Calculations on TaWGeSi3 (P4mm, #99) with r2SCAN meta-GGA yield a volume of 14.3 Å³ per atom.

Calculations on ordered Sc0.5Al0.5N (R3m, #160) with TPSS yield a volume of 12.6 Å³ per atom.

With r2SCAN meta-GGA, we obtain for Ba3As2P (P-62m, #189) a volume of 35.3 Å³ per atom.

With DFT (PBEsol), we obtain for Co4HfTiSi4 (Cmmm, #65) a volume of 12.7 Å³ per atom.

When LaRh3B (Pm-3m) is measured, the volume is 15.42 Å³/atom (diffraction). Calculations on perovskite-type LaRh3B with PET-OMAD-S (machine-learned potential) yield a volume of 15.2 Å³ per atom.

Calculations on Mo4Si2CN (P-3m1, #164) with DFT-LDA yield a volume of 12.3 Å³ per atom.

Experimentally, MgWO4 (P2/c) has a volume of 11.00 Å³/atom (diffraction). With DFT (PBEsol), we obtain for wolframite-type MgWO4 (P2/c, #13) a volume of 10.9 Å³ per atom.

With r2SCAN meta-GGA, we obtain for ZrGeC2 (P3m1) a volume of 14.3 Å³ per atom.

Calculations on MgPdCuGa (F-43m, #216) with GAM yield a volume of 15.2 Å³ per atom.

With r2SCAN meta-GGA, we obtain for MgAlIn2 (I-4m2, #119) a volume of 22.0 Å³ per atom.

With SevenNet-l3i5 (machine-learned potential), we obtain for Rb2AsOF5 (I4mm, #107) (-1% (110) biaxial strain) a volume of 18.8 Å³ per atom.

With MACE-MPA-0+D3(BJ) (machine-learned potential), we obtain for AgIrS2 (R-3m) a volume of 17.3 Å³ per atom.

With r2SCAN meta-GGA, we obtain for LaRu (Pm-3m, #221) a volume of 22.4 Å³ per atom.

Calculations on Co2AlSi3 (Pn-3m, #224) with GAM yield a volume of 12.7 Å³ per atom.

With DFT (PBEsol), we obtain for LaCu2Si (R-3m) a volume of 18.0 Å³ per atom.

With DFT-LDA, we obtain for L12 TiAl3 (Pm-3m) a volume of 14.9 Å³ per atom.

Calculations on In4NPAs2 (R3m, #160) (uniaxial [1-100] strain of -2%) with HSE06 hybrid DFT yield a volume of 24.1 Å³ per atom.

With HSE06 hybrid DFT, we obtain for MnFe2 (Cmcm, #63) (-1.2% (100) biaxial strain) a volume of 9.6 Å³ per atom.

Calculations on In2Ga2PAs3 (R3m, #160) with PET-OMat-S (machine-learned potential) yield a volume of 26.0 Å³ per atom.

Calculations on ScInGa2N4 (P2/m) (+2% uniaxial strain along [001]) with r2SCAN meta-GGA yield a volume of 10.8 Å³ per atom.

Calculations on Hf6N2O (P-31m, #162) (under 2.5 GPa pressure) with TM yield a volume of 14.9 Å³ per atom.

Calculations on Al2Tl2SSe3 (P3m1, #156) with DFT-LDA yield a volume of 21.8 Å³ per atom.

Calculations on Ba4MgS5 (R-3m, #166) with r2SCAN meta-GGA yield a volume of 29.7 Å³ per atom.

Calculations on Ag2Zn (I4/mmm, #139) (+1.2% (100) biaxial strain) with DFT (PBEsol) yield a volume of 15.8 Å³ per atom.

In the lab, Ti6O (P-31m) shows a volume of 15.43 Å³/atom (diffraction). With r2SCAN-L, we obtain for Ti6O (P-31m) a volume of 15.2 Å³ per atom.

With GAM, we obtain for K2AgOBr (P4/mmm) a volume of 26.7 Å³ per atom.

Calculations on Ca2IrO3 (Immm, #71) with r2SCAN meta-GGA yield a volume of 13.0 Å³ per atom.

In experiments on unstrained Cr3Si (Pm-3n), the volume is 11.81 Å³/atom (diffraction). Calculations on A15 Cr3Si (-1% (111) biaxial strain) with OFR2 yield a volume of 10.9 Å³ per atom.

With r2SCAN-L, we obtain for TiNb3C2N2 (P4/mmm, #123) a volume of 10.8 Å³ per atom.

Calculations on Ir4P4Te3S (R3, #146) (-1.5% (0001) biaxial strain) with BLYP yield a volume of 18.9 Å³ per atom.

With MACE-MPA-0 (machine-learned potential), we obtain for Cs2PdPt2Se4 (Fmmm, #69) a volume of 30.9 Å³ per atom.

Calculations on TiAuIn2 (P4/mmm, #123) (uniaxial [001] strain of -1.2%) with r2SCAN meta-GGA yield a volume of 19.1 Å³ per atom.